HfMgSe₃ (R3̄, No. 148) by MS-PBEl -> calculated lowest direct bandgap 2.000 eV
Ga₂PSb (I4̄2d, No. 122) by MN15 -> calculated lowest direct bandgap 2.816 eV
CaV2O6 (C2/m), -3% biaxial strain in the (001) plane by r2SCAN -> calculated lowest direct bandgap 3.320 eV
α-stannous sulfide, under biaxial strain of +3% in the (100) plane by GW (G0W0@HSE06) (remark: doubtful: the result may owe much to the strain of another method's geometry) -> calculated lowest direct bandgap 1.966 eV; vs measured: unstrained SnS (orthorhombic, Pnma): smallest direct gap 1.3 eV (bulk)
Ba₂HfS₄ (I4/mmm, No. 139) by HSE06 -> calculated lowest direct bandgap 1.780 eV, median energy of optical transitions 6.368 eV
delafossite silver indium oxide (R3̄m, No. 166), under biaxial strain of +0.8% in the (112̄0) plane by PBEsol+D3(BJ) -> calculated lowest direct bandgap 0.876 eV; vs measured: unstrained AgInO2 (3-layer polytype, R-3m): smallest direct gap 3.0 eV (powder, diffuse reflectance)
BaNiO₂ (Cmcm, No. 63), sheared by +1.2% between the [001] and [010] axes by r2SCAN -> calculated lowest direct bandgap 0.850 eV
CdSe (R3m) by AM05 -> calculated lowest direct bandgap 0.568 eV; vs measured: CdSe (α, P63mc): band gap 1.74 eV (298 K)
AcK₂SbSe₄ (P2/m, No. 10) by HSE06 -> calculated lowest direct bandgap 2.059 eV
BaZrN2 (I-42d) by TASK -> calculated lowest direct bandgap 3.528 eV; vs measured: BaZrN2 (P4/nmm): smallest direct gap 1.99 eV (298 K, diffuse reflectance)
chalcopyrite AgGaS2 (I-42d), +2.4% uniaxial strain along [110], other dimensions held by DD-r2SCANH -> calculated lowest direct bandgap 2.563 eV; vs measured: unstrained AgGaS2 (I-42d): band gap 2.7 eV (300 K, thermal gap)
Ba₂FHI₂ (P4̄m2, No. 115) by DD-r2SCANH -> calculated lowest direct bandgap 5.610 eV